Formula & Space group & System & Functional & Remark & Result & lab value \\
\hline
GeO₄Ti & #119 & -3.6% biaxial strain in the (110) plane & r²SCAN & - & a-axis length 3.707 Å; unit-cell parameter c 9.265 Å; mass per unit volume 4.824 g/cm³; average nearest-neighbour interatomic distance 1.873 Å; min. Ti–1NN distance 1.911 Å; d_max from Ti to its first coordination shell 1.973 Å & - \\
CaBi2O6 & P-31m & - & GGA-PBEsol & doubtful & direction-averaged hole mass mh (harmonic mean) 3.525 m_e & - \\
MnO₆SeSr₂ & #87 & - & vdW-DF2 & not the ground state & total magnetic moment per atom 0.3 μB/atom & - \\
CSc₂Zn & #194 & - & HSE06 & - & ΔHf -0.5 eV/atom & - \\
CFe₂Si₂Y₂ & #12 & at 1.5 GPa & rMS-RPBEl & - & computed band gap 0.0 eV & CFe2Si2Y2 (C2/m) at ambient pressure: band gap 0 eV (a metal, no gap) \\
Ag₂Cu₃Pt & #164 & - & GGA-PBEsol & - & ΔHf 0.0 eV/atom & - \\
Sr2H2BrI & P4mm & - & HSE06 & without LO-TO splitting & highest-frequency Γ mode without LO–TO splitting 920 cm⁻¹ & - \\
BrCl₅N₂Y₄ & #8 & - & r2SCAN+D3(BJ)-ATM & - & electron band mass 1.38 m_e & - \\